Computed values

* Li₂ClBr (space group P-4m2, #115), at a pressure of 0.5 GPa: vdW-DF3-opt2 V/N 22.0 Å3/atom
* Ir-Pt-Sn compound IrPtSn₄ (space group P4/mmm, #123), -1.6% (001) biaxial strain: DFT (PBEsol) V/N 21.4 Å3/atom
* NbVAl (space group Imma): DFT (r2SCAN) V/N 15.6 Å3/atom
* C40 VSi₂ (space group P6₂22, #180): MS0 V/N 12.6 Å3/atom; vs experiment: volume 12.82 Å³/atom (diffraction)
* cadmium lead fluoride (CdPbF₆) (space group R-3, #148), +3% (0001) biaxial strain: DFT (r2SCAN) V/N 16.2 Å3/atom
* YSeO₃F (space group P2₁/m, #11): r2SCAN+D3(BJ)-ATM V/N 16.6 Å3/atom
* tantalum niobium antimonide (TaNb₂Sb₃) (space group Imm2, #44), at a pressure of 6 GPa: DFT (r2SCAN) V/N 20.4 Å3/atom
* gallium sulfide (GaS) (space group Fmm2, #42): r2SCAN+D3(BJ) V/N 21.8 Å3/atom; vs experiment: GaS (P63/mmc): volume 21.57 Å³/atom (diffraction)